First-principles data

With r2SCAN meta-GGA, we obtain for marcasite-type FeP2 (Pnnm, no. 58) (600 K) a lattice thermal conductivity κL of 36 W/mK, a κL (isotopically pure) of 36 W/mK, a lattice contribution to the thermal conductivity with 100 nm grains of 26 W/mK, a phonon thermal diffusivity Dph of 11 mm²/s, a constant-volume volumetric heat capacity ρc_v of 3.11 MJ/(m³ K) and a heat-capacity-weighted relative anharmonic linewidth (% of phonon frequency) of 0.43. Calculations on CrTeSe4 (C2/m, no. 12) (600 K) with r2SCAN+rVV10 yield a lattice thermal conductivity along the a axis of 1.7 W/mK, a b-axis lattice thermal conductivity of 6.4 W/mK and a lattice thermal conductivity along the c axis of 5.4 W/mK. With r2SCAN+rVV10, we obtain for ReCl3 (R-3m) (at 300 K) a lattice thermal conductivity along the a axis of 1.0 W/mK, a b-axis lattice thermal conductivity of 1.0 W/mK and a lattice thermal conductivity along the c axis of 0.63 W/mK. With r2SCAN+rVV10, we obtain for In2Te5 (I4/m) (at 600 K) a lattice thermal conductivity along the a axis of 1.1 W/mK, a b-axis lattice thermal conductivity of 1.1 W/mK and a lattice thermal conductivity along the c axis of 1.4 W/mK. Calculations on Sr2FePtO6 (strontium iron platinum oxide) (P2_1/c, no. 14) (300 K) with r2SCAN+U yield a lattice thermal conductivity κL of 2.6 W/mK, a κL (isotopically pure) of 2.6 W/mK, a lattice contribution to the thermal conductivity with 100 nm grains of 2.2 W/mK, a phonon thermal diffusivity Dph of 0.94 mm²/s, a constant-volume volumetric heat capacity ρc_v of 2.79 MJ/(m³ K) and a heat-capacity-weighted relative anharmonic linewidth (% of phonon frequency) of 3.3. With r2SCAN+rVV10, we obtain for BaSnP2Se8 (P-3, no. 147) (300 K) a lattice thermal conductivity κL of 0.49 W/mK, a κL (isotopically pure) of 0.49 W/mK, a lattice contribution to the thermal conductivity with 100 nm grains of 0.46 W/mK, a phonon thermal diffusivity Dph of 0.34 mm²/s, a constant-volume volumetric heat capacity ρc_v of 1.47 MJ/(m³ K) and a heat-capacity-weighted relative anharmonic linewidth (% of phonon frequency) of 6.0. Calculations on SrGeN2 (C2/c, no. 15) (600 K) with r2SCAN meta-GGA yield a lattice thermal conductivity κL of 1.8 W/mK, a κL (isotopically pure) of 1.8 W/mK, a lattice contribution to the thermal conductivity with 100 nm grains of 1.6 W/mK, a phonon thermal diffusivity Dph of 0.66 mm²/s, a constant-volume volumetric heat capacity ρc_v of 2.71 MJ/(m³ K) and a heat-capacity-weighted relative anharmonic linewidth (% of phonon frequency) of 4.0. With r2SCAN meta-GGA, we obtain for La3MnGaS7 (lanthanum manganese gallium sulfide) (P6_3, no. 173) (300 K) a lattice thermal conductivity κL of 1.8 W/mK, a κL (isotopically pure) of 1.8 W/mK, a lattice contribution to the thermal conductivity with 100 nm grains of 1.2 W/mK, a phonon thermal diffusivity Dph of 1.1 mm²/s, a constant-volume volumetric heat capacity ρc_v of 1.66 MJ/(m³ K) and a heat-capacity-weighted relative anharmonic linewidth (% of phonon frequency) of 2.7. Calculations on Mg9Si5 (magnesium silicide) (P6_3/m, no. 176) (300 K) with r2SCAN meta-GGA yield a lattice thermal conductivity along the a axis of 2.5 W/mK, a b-axis lattice thermal conductivity of 2.5 W/mK and a lattice thermal conductivity along the c axis of 2.6 W/mK. With r2SCAN meta-GGA, we obtain for β-Y2Si2O7 (C2/m, no. 12) (300 K) a lattice thermal conductivity κL of 8.5 W/mK, a κL (isotopically pure) of 8.5 W/mK, a lattice contribution to the thermal conductivity with 100 nm grains of 5.5 W/mK, a phonon thermal diffusivity Dph of 3.9 mm²/s, a constant-volume volumetric heat capacity ρc_v of 2.18 MJ/(m³ K) and a heat-capacity-weighted relative anharmonic linewidth (% of phonon frequency) of 1.7. In experiments on it, the thermal conductivity is 5.4 W/(m K) (295 K). Calculations on alpha-Hf2O(PO4)2 (C2/m, no. 12) (300 K) with r2SCAN meta-GGA yield a lattice thermal conductivity κL of 6.2 W/mK, a κL (isotopically pure) of 6.2 W/mK, a lattice contribution to the thermal conductivity with 100 nm grains of 4.1 W/mK, a phonon thermal diffusivity Dph of 2.9 mm²/s, a constant-volume volumetric heat capacity ρc_v of 2.10 MJ/(m³ K) and a heat-capacity-weighted relative anharmonic linewidth (% of phonon frequency) of 1.8. Calculations on Pr2O2Se (P-3m1, no. 164) (300 K) with r2SCAN meta-GGA yield a lattice thermal conductivity along the a axis of 15 W/mK, a b-axis lattice thermal conductivity of 15 W/mK and a lattice thermal conductivity along the c axis of 10 W/mK. Calculations on ZnBe3Se4 (zinc beryllium selenide) (P-43m, no. 215) (600 K) with r2SCAN meta-GGA yield a lattice thermal conductivity κL of 13 W/mK, a κL (isotopically pure) of 14 W/mK, a lattice contribution to the thermal conductivity with 100 nm grains of 7.1 W/mK, a phonon thermal diffusivity Dph of 6.1 mm²/s, a constant-volume volumetric heat capacity ρc_v of 2.13 MJ/(m³ K) and a heat-capacity-weighted relative anharmonic linewidth (% of phonon frequency) of 1.4. Calculations on Ga2GeO5 (Cmcm, no. 63) (300 K) with r2SCAN meta-GGA yield a lattice thermal conductivity along the a axis of 3.9 W/mK, a b-axis lattice thermal conductivity of 4.3 W/mK and a lattice thermal conductivity along the c axis of 4.9 W/mK. With r2SCAN meta-GGA, we obtain for Mg4V2O9 (magnesium vanadium oxide) (P-3c1, no. 165) (600 K) a lattice thermal conductivity κL of 2.8 W/mK, a κL (isotopically pure) of 2.8 W/mK, a lattice contribution to the thermal conductivity with 100 nm grains of 2.6 W/mK, a phonon thermal diffusivity Dph of 0.73 mm²/s, a constant-volume volumetric heat capacity ρc_v of 3.82 MJ/(m³ K) and a heat-capacity-weighted relative anharmonic linewidth (% of phonon frequency) of 6.7. With r2SCAN meta-GGA, we obtain for Cu2RhF6 (Pnnm) (at 300 K) a lattice thermal conductivity κL of 2.3 W/mK, a κL (isotopically pure) of 2.3 W/mK, a lattice contribution to the thermal conductivity with 100 nm grains of 1.9 W/mK, a phonon thermal diffusivity Dph of 0.83 mm²/s, a constant-volume volumetric heat capacity ρc_v of 2.79 MJ/(m³ K) and a heat-capacity-weighted relative anharmonic linewidth (% of phonon frequency) of 5.6.